First-principles data

Crystal; Space group; Theory; Calculated bandgap energy [eV]; experiment
K3NbO2SSe; Cmm2, #35; HSE06 hybrid DFT; 3.92; -
CdNa6S4; P63mc, #186; SOGGA; 1.91; band gap = 2.92 eV (diffuse reflectance)
L21 AlCo2Zr; -; MS0; 0.00; -
MgPb2SeSn3Te5; Cm, #8; HSE06 hybrid DFT; 0.99; -